Computed values

B6 Co21 W2 [Fm-3m] by DFT (PBE) => lattice constant a 10.44 Å; vs experiment: a = 10.498 Å (diffraction)
Cd2 S1 Se1 [Pmn21] by DFT (PBE) => lattice constant a 4.288 Å, lattice constant b 8.589 Å, lattice constant c 6.057 Å, density 5.000 g/cm³, mean distance to the nearest neighbour 2.598 Å, shortest distance from Se to its first shell of neighbours 2.671 Å
S4 Sn1 Zr1 [P-4m2], at 4 GPa by DFT (PBEsol) => lattice constant a 4.301 Å, lattice constant c 6.514 Å, density 4.661 g/cm³, mean distance to the nearest neighbour 2.490 Å, shortest distance from Sn to its first shell of neighbours 2.519 Å, longest distance from Sn to its first shell of neighbours 2.519 Å
Al16 Mn7 Y6 [I4/mmm] by DFT (PBE) => lattice constant a 8.908 Å, lattice constant c 12.93 Å